monoclinic Mg2CdO3 (100) surface in C2/m, slab thickness = 19.8 Å by DFT-r2SCAN => calculated band gap Eg 2.29 eV
orthorhombic TaMoCo2 (110) surface in Pmmm, slab thickness = 6.5 Å by DFT-PBEsol => calculated band gap Eg 0.00 eV
rhombohedral ScAlO3 in R3c by DFT-PBE => calculated band gap Eg 4.67 eV
orthorhombic CrSBr in Pmmn by HSE03 => calculated band gap Eg 1.53 eV [experiment: band gap 1.54 eV (FeOCl-type layered, scanning tunnelling spectroscopy)]
rhombohedral AsSbSTe2 in R3m, two-dimensional crystal, 3 ML by PBE0@PBE => calculated band gap Eg 1.19 eV
monoclinic HfZrS4 in C2/m by HSE06@PBE => calculated band gap Eg 1.90 eV
rhombohedral FePdSi4 (11-20) surface in R-3m, slab thickness = 3.8 Å by r2SCAN+rVV10 => calculated band gap Eg 0.00 eV
orthorhombic Ge2SSe in Pmc2_1, two-dimensional crystal, 4 ML by HSE06@PBE => calculated band gap Eg 1.31 eV [experiment: bulk Ge2SSe (alloy, Pnma): band gap 1.38 eV (polarised absorption and photoreflectance)]
tetragonal CoPtPdNi (110) surface in P4mm, slab thickness = 3.8 Å by DFT-PBEsol => calculated band gap Eg 0.00 eV
L12 AgPd3 by DFT-PBE => calculated band gap Eg 0.00 eV
cubic GeTe (100) surface in Fm-3m, slab thickness = 12.0 Å by PBEsol+SOC (remark: doubtful: the cells may differ in a second way, such as a distortion that only some of them made, so their differences needn't come from the stated change) => calculated band gap Eg 0.40 eV [experiment: bulk GeTe (amorphous): optical gap 0.7 eV (amorphous)]
tetragonal NaReO4 (001) surface in I4_1/a, slab thickness = 11.5 Å by r2SCAN+rVV10 => calculated band gap Eg 3.81 eV
orthorhombic Cs2Se (001) surface in Pnma, slab thickness = 16.0 Å by DFT-r2SCAN => calculated band gap Eg 2.07 eV
CrB-type SrSi (100) surface, slab thickness = 7.2 Å by PBE+D3 => calculated band gap Eg 0.00 eV
tetragonal TiSiO4 in I-4 by vdW-DF-cx => calculated band gap Eg 4.18 eV
rhombohedral SbI3 in R-3 by HSE06@PBE => calculated band gap Eg 2.58 eV [experiment: band gap 2.2 eV]